Calculated properties

alpha-Li<sub>2</sub>O / PBEsol / volume: 8.0 Å³/atom; vs measured: volume 8.23 Å³/atom (diffraction)
fcc Rh / PBEsol / volume: 13.5 Å³/atom; vs measured: volume 13.75 Å³/atom (diffraction)
NaAsCO (space group R3m) / PBEsol / volume: 30.1 Å³/atom
PbF2 (space group Fm-3m) / PBE / volume: 17.9 Å³/atom; vs measured: volume 18.02 Å³/atom (diffraction)
KS<sub>3</sub>Br (space group R3m) / r2SCAN / volume: 32.5 Å³/atom
MgZnSe<sub>2</sub> (space group R3m) / PBEsol / volume: 24.3 Å³/atom
AlBN<sub>2</sub> (space group R3m), -3% biaxial strain in the (11-20) plane / PET-OMAD-S (machine-learned potential) / volume: 7.9 Å³/atom
gamma''-NbNi<sub>3</sub> / PET-OMAD-S (machine-learned potential) / volume: 11.9 Å³/atom; vs measured: volume 12.14 Å³/atom (diffraction)
Nb<sub>4</sub>Ru<sub>2</sub>CN (space group P-3m1) / r2SCAN / volume: 13.7 Å³/atom
NbRu<sub>2</sub>Al (space group Fm-3m) / LDA / volume: 14.1 Å³/atom; vs measured: volume 14.43 Å³/atom (diffraction)
WRuSi (space group F-43m) / RPBE / volume: 16.7 Å³/atom
B2 AlPt / PBEsol / volume: 14.3 Å³/atom